Computed values

Crystal, Symmetry, Case, Method, Result, measured
La2HfZrGe2, C2/m, -, MACE-MPA-0 (machine-learned potential), "highest zone-center phonon frequency of the computed cell 142.0 cm^-1; E_mix (ref. LaZrGe and LaHfGe, both I4/mmm) -2.143 meV atom⁻¹", -
SnZnZrAl, #47, -, HSEsol, density of electronic states g(E) within roughly 0.2 eV on either side of the Fermi level 0.333 states/eV per atom; mean carrier speed at the Fermi energy 7.019 10⁵ m/s, -
AlHf2N, #71, -, r2SCAN meta-GGA, calculated density 10.52 g/cm^3; average nearest-neighbour interatomic distance 2.087 angstrom; length of lattice vector a 3.232 angstrom; unit cell dimension b 3.888 angstrom; lattice parameter c 10.00 angstrom; average Al-site bond length (2 nearest neighbors) 1.944 angstrom, -
B2 AlNi, #221, -1% strain applied along the [110] axis, r2SCAN meta-GGA, cell volume per atom 12 Å³ per atom, unstrained AlNi (Pm-3m): volume = 11.96 Å³/atom (diffraction)